| formula | space group | system | method | calculated band gap [eV] | lab value |
|---|---|---|---|---|---|
| weberite-type La₃NbO₇ | Pnma | +2.4% isotropic strain within the (100) plane | GW (G₀W₀@r2SCAN) | 4.81 | unstrained La3NbO7 (phase not stated): band gap = 3.9 eV (powder) |
| Sr₂SnI₆ | R-3m | P = 1 GPa | optB88-vdW | 1.78 | - |
| Ag₂CuInS₄ | Ama2 | - | DFT (r2SCAN) | 0.00 | - |
| Fe₂CoAl₂Ga₂ | Fmmm | -1.5% isotropic strain within the (001) plane | hybrid DFT (HSE06) | 0.00 | - |
| C₁₆H₈Se₃ | P2₁2₁2₁ | lattice fixed to that of C₁₆H₈S₃ | r2SCAN+D3(BJ) | 2.62 | - |
| NaGaTe₂ | P-4m2 | lattice fixed to that of AgGaTe₂ | B1WC | 1.36 | - |
| MgLi₂SiS₄ | C2 | - | hybrid DFT (HSE06) | 4.51 | - |
| B1 yttrium(III) nitride | - | -1% isotropic strain within the (111) plane | evGW0@r2SCAN | 0.83 | unstrained YN (Fm-3m): band gap = 1.5 eV |
| As₃InS₆ | Cmc2₁ | - | HSEsol | 1.73 | - |
| CH₃N₃O₂S | P-1 | P = 1.5 GPa | HSE06+D3(BJ) | 5.65 | - |
| ZrTaSn₂Se₈ | P2/m | - | HSE06+D3(BJ) | 0.00 | - |
| B-ditantalum pentoxide | - | uniaxially strained by +1.5% along [100] | DFT (PBEsol) | 3.04 | Ta2O5 (phase not stated): band gap = 4.0 eV (n-type) |
| MoAs2 | Cmc21 | +1% biaxial strain in the (001) plane | hybrid DFT (HSE06) | 0.00 | unstrained MoAs2 (C2/m): band gap = 0 eV (a metal, no gap) |
| Ti₂Fe₂Rh₂AlGa | P-4m2 | - | hybrid DFT (HSE06) | 1.13 | - |
| TaCo₂Ga | P4/mmm | - | SCAN | 0.00 | - |
| NbPd₂ | Immm | - | hybrid DFT (HSE06) | 0.00 | - |
| BaEu₂Cu₆Al₃ | C2/m | +1.2% isotropic strain within the (010) plane | hybrid DFT (HSE06) | 0.00 | - |
| InCuGa2O4 | P-6m2 | - | DFT (PBEsol) | 0.00 | - |
| zinc orthosilicate-V | Imma | - | DD-r2SCANH | 5.33 | Zn2SiO4 (willemite, R-3): band gap = 5.4 eV |
| GaAl₅As₆ | Pmm2 | - | DFT (PBEsol) | 1.32 | - |
| ordered Zr₀.₂Ti₀.₈O₂ | P-3m1 | - | HSE06+D3(BJ) | 3.95 | Zr0.2Ti0.8O2 (I41/amd): band gap = 3.29 eV (nanostructure, UV/vis spectroscopy) |
| Ga4Al3InAs6Bi2 | Cm | - | DFT (r2SCAN) | 0.20 | - |
| Sc₂Pd₉Ga | P4/mmm | - | DFT (PBEsol) | 0.00 | - |
| AuVF₆ | R-3 | - | hybrid DFT (HSE06) | 1.93 | - |
| CdZnSeTe | Cc | - | r2SCAN0 | 2.71 | - |
| C₁₁H₁₂FIN₄O₃ | P1 | P = 2 GPa | optB86b-vdW | 2.71 | - |
| Al₃Te₂Se₂ | C2/m | -0.75% isotropic strain within the (100) plane | PBEsol+D4 | 0.00 | - |
| Cs₂HgS₂ | C2/m | - | hybrid DFT (HSE06) | 3.02 | - |
| AlGa₄NP₄ | R3m | -1.5% isotropic strain within the (0001) plane | HISS | 1.31 | - |
| IrCuAl₂ | Cmme | - | r2SCAN+D3(BJ) | 0.00 | - |
| Ag2C2N2TeSe | P3m1 | - | SCAN0 | 3.01 | - |
| B2 VRu | Pm-3m | - | HISS | 0.00 | band gap = 0 eV (CsCl type, a metal, no gap) |